Calculated properties

La2Cu3Ga4Sn intermetallic [P-4m2, no. 115]
functional: r2SCAN
Drude plasma energy ħΩ_p: 4.50 eV
√⟨v_F²⟩: 6.49 ×10⁵ m/s
ρ0 × λ: 16.8 ×10⁻¹⁶ Ω m²
smallest intraband plasma frequency: 3.08 eV
Drude plasma energy (maximum over directions): 5.06 eV
electrical resistivity times electron mean free path (ρ·λ) for transport along the best axis: 13.7 ×10⁻¹⁶ Ω m²

C14 ScFe2 [P6_3/mmc, no. 194]
functional: r2SCAN
magnetization: 0.91 T
spin polarization at EF: -50 %
experimental value: net moment = 0.773 μB/atom (at 4 K, from magnetisation isotherms, on a powder)

Fe13Si3 [Pm-3m]
functional: r2SCAN
Fe 3d contribution to N(EF) in states per eV per Fe atom: 0.73
Si 3p contribution to N(EF) in states per eV per Si atom: 0.22

Ca3YRh8 intermetallic [R3m, no. 160]
functional: r2SCAN
compression modulus: 144 GPa

potassium silver fluoride (K3AgF7) [Cm, no. 8]
functional: r2SCAN
magnetic moment on the silver atom: 0.37 μ_B

La2Rh3Sb2 [I213]
functional: r2SCAN
Vzz at the Sb nucleus: -20.2 ×10²¹ V/m²
electric field gradient asymmetry η at the antimony nucleus: 0.00
size of the Sb NMR quadrupolar coupling CQ: 265 MHz
position of the highest-frequency peak in the antimony NQR spectrum: 79.6 MHz

rubidium lithium cobalt hydride (Rb2LiCoH6) [P-3m1, no. 164]
functional: r2SCAN shifted to the HSE06 gap
optical absorption edge at 1 μm⁻¹ (direct transitions only): 4.82 eV
computed onset–gap separation (E_onset − E_gap): 0.17 eV
optical absorption edge at 10 μm⁻¹ (direct transitions only): 6.46 eV
absorption coefficient at 589 nm from direct transitions: 0.00 per μm
ideal solar cell efficiency for a 0.5 μm thick absorber with direct absorption only: 0.0 %

barium silver copper sulfide (BaAgCuS2) [Cmme, no. 67]
functional: r2SCAN
S 3p orbital occupancy per atom: 5.2
normalized first moment of the occupied S 3p projected density of states about the VBM: -3.06 eV

potassium tungsten nitride (K3WN3) [Cmcm, no. 63]
functional: r2SCAN
computed smallest direct gap: 1.98 eV
computed band gap with SOC: 1.83 eV

ScMgGaSn [Pmmm], 119Sn Mössbauer spectrum
functional: r2SCAN
Sn isomer shift relative to CaSnO3 or SnO2: 1.95 mm/s
Sn Mössbauer ΔEQ: -1.32 mm/s
Vzz at the Sn nucleus: 13.9 ×10²¹ V/m²
electric field gradient asymmetry η at the tin nucleus: 0.95

Y2Rh12P7 [P-3]
functional: r2SCAN
400–700 nm absorption cross section per volume of a sphere in water in the small-particle limit: 13 μm²/μm³
700–1350 nm absorption cross section per volume of a sphere in water in the small-particle limit: 5.2 μm²/μm³

silver cadmium tin selenide (Ag2CdSnSe4) [Pm, no. 6]
functional: r2SCAN+rVV10
mean atomic volume: 27.7 Å^3/atom

Ti2MnIr2AuGa2 [Pmm2, no. 25]
functional: r2SCAN
absolute local spin moment on Mn including SOC: 3.15 μ_B

barium holmium nickel oxide (BaHo2NiO5) [Immm, no. 71]
functional: r2SCAN
average spin moment per Ni atom including induced moments: 1.9 μ_B

lanthanum nickel silicide (La3Ni3Si) [C2/m, no. 12]
functional: r2SCAN
Vzz at the Si nucleus: 1.66 ×10²¹ V/m²
electric field gradient asymmetry η at the silicon nucleus: 0.46

SrLa2IrO6 [P21/c]
functional: r2SCAN
mean atomic volume: 14.6 Å^3/atom